Calculations on the (110) surface of Fe4Pt in I4/m (13.8 Å film) with HSE06 yield a calculated band gap of 0.00 eV.

With r2SCAN, we obtain for Ir₄Rh in R3̄m a calculated band gap of 0.00 eV.

Calculations on the (110) surface plane of Al₂AsBi in I4̄2d (10.6 Å film) with PBEsol yield a calculated band gap of 0.37 eV.

With MVS, we obtain for a (111)-oriented film of YbSn₃ (about 11 Å thick, with Pb for the outermost Sn) (remark: 4f levels left out) a calculated band gap of 0.00 eV.

Calculations on the (110) surface of Rb2PdF3Br in Amm2 (5.4 Å film) with vdW-DF-C09 (remark: doubtful: the cells may differ in a second way, such as a distortion that only some of them made, so their differences needn't come from the stated change) yield a calculated band gap of 1.12 eV.

With HSE12s+SOC, we obtain for the (100) surface of CdHgOSe in Pca21 (6.7 Å film) a calculated band gap of 1.42 eV.

With HSE06, we obtain for the (010) surface of MgHgZnS3 in Imm2 (8.0 Å film) a calculated band gap of 2.54 eV.

Calculations on the (100) surface plane of YCuO₃ in Pnma (6.2 Å film) with PBEsol+U yield a calculated band gap of 0.34 eV.

With r2SCAN, we obtain for the (001) surface plane of Hf₂CuGe in P2₁/m (14.0 Å film) a calculated band gap of 0.00 eV.

With LDA, we obtain for the (110) surface plane of K₂NiF₆ in Fm3̄m (11.4 Å film) a calculated band gap of 1.49 eV.

With PBEsol, we obtain for the (11-20) surface of Ba2BiI in R-3m (12.6 Å film) a calculated band gap of 0.60 eV.

With HSE06, we obtain for the (11-20) surface of Cd2Zn2S3Se in R3m (10.0 Å film) a calculated band gap of 2.68 eV.

With HSE06, we obtain for the (112̄0) surface plane of Ti₄GaSn in P6̄m2 (9.2 Å film) a calculated band gap of 0.00 eV.

Calculations on the (110) surface plane of YIrGe in Pnma (7.2 Å film) with TM yield a calculated band gap of 0.00 eV.

With r2SCAN, we obtain for the (001) surface plane of La₂NiS in Cmcm (8.2 Å film) a calculated band gap of 0.00 eV.

With r2SCAN, we obtain for the (110) surface plane of MgPtPdGe in F4̄3m (4.4 Å film) a calculated band gap of 0.00 eV.

With r2SCAN+D3(BJ), we obtain for a two-dimensional crystal of PdBr₃ in C2/m (2 layers) a calculated band gap of 0.00 eV.

With PBEsol+DMFT, we obtain for the (001) surface plane of MgRuO₄ in P2/c (7.6 Å film) a calculated band gap of 0.00 eV.

With HSE06, we obtain for the (110) surface of Fe4PtPd2Ni3 in P4mm (3.7 Å film) a calculated band gap of 0.00 eV.

With r2SCAN, we obtain for TiTaNi2Al4 in Pmm2 a calculated band gap of 0.00 eV.

With HISS, we obtain for the (001) surface plane of CrAu₈Ag₂ in P1̄ (7.6 Å film) (remark: not the ground state) a calculated band gap of 0.00 eV.

With PBEsol+DMFT, we obtain for VSn in P6/mmm a calculated band gap of 0.00 eV.

With PBEsol+DMFT, we obtain for V4AgTe8 in F-43m a calculated band gap of 0.00 eV.

With HSE06, we obtain for the (100) surface plane of B₂NP in P4̄m2 (13.0 Å film) a calculated band gap of 1.02 eV.

With HSE06, we obtain for the (110) surface plane of Bi₂Pd in Fm3̄m (14.3 Å film) a calculated band gap of 0.00 eV. Measurements on bulk Bi2Pd (C2/m) find a band gap of 0 eV (a metal, no gap).

With r2SCAN+SOC, we obtain for Hf₂TiN₃ in P2₁/m a calculated band gap of 0.00 eV.

With LDA, we obtain for the (001) surface plane of Sn₃Ge₄ in C2/m (12.8 Å film, hydrogen-capped) a calculated band gap of 0.43 eV.

Calculations on the (112̄0) surface plane of SrMgIrO₆ in P312 (10.4 Å film) with rMS-RPBEl (remark: doubtful: the gap is so narrow that the bands may be crossed or inverted) yield a calculated band gap of 0.11 eV.

Calculations on Ta₂Co₃Ni₃Al₄ in I4/mmm with HSE06 yield a calculated band gap of 0.00 eV.

With HSE06, we obtain for the (001) surface of KSmF4 in Pnma (7.7 Å film) a calculated band gap of 5.57 eV.

Calculations on SrCaPdNiAs₄ in P1 with HSE06 yield a calculated band gap of 0.00 eV.

Calculations on the (010) surface plane of TiRh₆Al₅ in Cmmm (19.0 Å film) with HSE06 yield a calculated band gap of 0.00 eV.